Calculated properties

| crystal | symmetry | case | theory | remark | result | lab value |
|---|---|---|---|---|---|---|
| Ge4As2Te7 | R-3m, #166 | - | r²SCAN+D4 | - | barrier to sliding 1.80 meV/Å² | - |
| SrCuSeF | P4/nmm, #129 | - | DFT-r2SCAN | - | net magnetic moment 0.00 μB/atom | - |
| V5B6 | Cmmm | (131) surface | r²SCAN+rVV10 | - | work function 4.74 eV | - |
| Ir4Al3Si | I4/mmm, #139 | - | DFT-r2SCAN | - | volume 13.4 Å³/atom | - |
| rocksalt-derived Mg2NbN3 | C2/m, #12 | - | DFT-PBEsol | - | formation energy -1.12 eV/atom | - |
| CaPdZn | Pnma, #62 | - | DFT-r2SCAN | - | density 5.88 g/cm³; cohesive energy 3.20 eV/atom; states at Fermi level 0.346 per eV per atom | - |
| Sr(SCN)2 | C2/c, #15 | - | DFT-HSE06 | - | net magnetic moment 0.00 μB/atom | - |
| KAsO3(102) surface | P-1, #2 | - | DFT-r2SCAN | - | surface energy 0.24 J/m2 | - |
| Mn2NbS6 | C2/m | (001) surface | DFT-r2SCAN | - | work function 5.47 eV | - |
| Lu11Y12HfO26(O2)11 | P1, #1 | - | DFT-r2SCAN | - | shear modulus 65 GPa; Young's modulus 172 GPa | - |
| Pd13Al2 | P-1, #2 | - | DFT-PBEsol | - | shear modulus 55 GPa; Young's modulus 150 GPa | - |
| monoclinic Cu2SiS3 | Cc | Ga on Si's site | r²SCAN, against HSE06's band edges | - | defect's acceptor level, above the valence-band top 0.15 eV; defect's deepest level, from the nearer band edge 0.15 eV | - |
| Y16FeSe15S16 | P1 | - | DFT-r2SCAN | - | density 4.57 g/cm³; energy above competing phases 27 meV/atom; cohesive energy 5.19 eV/atom; states at Fermi level 0.01 per eV per atom | - |
| TlSbO2 | C2/c, #15 | - | rev-vdW-DF2 | - | volume 20.9 Å³/atom | - |
| Mg24Zn8Te31S | R3m, #160 | - | HSEsol | - | theoretical band gap 2.66 eV | - |
| Sr2NiRh | Amm2, #38 | neutral strontium-site vacancy, Sr-rich limit | DFT-r2SCAN | - | formation energy 2.32 eV | - |
| Na3Sr3GaP4 | P63mc, #186 | - | DFT-r2SCAN | - | volume 25.5 Å³/atom | volume 25.49 Å³/atom (diffraction) |
| Ga2Te3 | Cc, #9 | chromium atom occupying a gallium lattice site | the study of a defect (r²SCAN+rVV10, along one configuration coordinate) | - | width of the defect's emission band at half its height, at 300 K 0.22 eV; defect's Huang-Rhys factor 9.4 | - |
| OsGa15Bi8P8 | C2 | - | r²SCAN+rVV10 | - | density 6.58 g/cm³; energy above competing phases 173 meV/atom; cohesive energy 3.33 eV/atom; states at Fermi level 0.18 per eV per atom | - |
| BiSb2Te4 | R-3m | (0001) surface | r²SCAN+rVV10 | - | surface energy 0.19 J/m2 | - |
| orthorhombic NdFeO3(121) surface | - | on: cation | r²SCAN+U | with the H2O split | adsorption energy of H2O on a metal or metalloid ion -1.63 eV; adsorption energy of CO on a metal or metalloid ion less that of H2O 1.26 eV | - |
| K3ReN3 | P21/c, #14 | - | DFT-r2SCAN | - | volume 19.6 Å³/atom | - |
| ThNiSn | F-43m | (100) surface, no spin | r²SCAN+rVV10 | - | surface energy 1.51 J/m2 | - |
| WMoSi4(110) surface | P4/mmm, #123 | - | RPBE | on (110), next to Si and W | energy of N2's fragments side by side in RPBE -0.37 eV | - |
| Sr7Hg8CdS16 | P-1, #2 | - | HSEsol | - | formation energy -1.16 eV/atom | - |
| Mg2PdCu3 | R-3m | - | DFT-r2SCAN | - | formation energy -0.27 eV/atom | - |
| LaCuS2 | P21/c, #14 | - | DFT-r2SCAN | - | net magnetic moment 0.00 μB/atom | - |
| BeGeN2 | Pca21, #29 | - | DFT-r2SCAN | - | bulk modulus 188 GPa | - |
| chalcopyrite CuGaSe2 | - | - | r²SCAN+rVV10 | - | formation energy -0.56 eV/atom | formation enthalpy -316.6 kJ/mol |
| Zr3SnO8 | P1, #1 | - | DFT-HSE06 | - | theoretical least direct gap 5.14 eV; theoretical band gap with spin-orbit coupling 5.12 eV | - |
| CsAuSiS3 | C2/m, #12 | - | DFT-HSE06 | - | theoretical least direct gap 3.21 eV; theoretical band gap with spin-orbit coupling 2.79 eV | - |
| Y2In | Pnma | - | DFT-r2SCAN | - | net magnetic moment 0.29 μB/atom | - |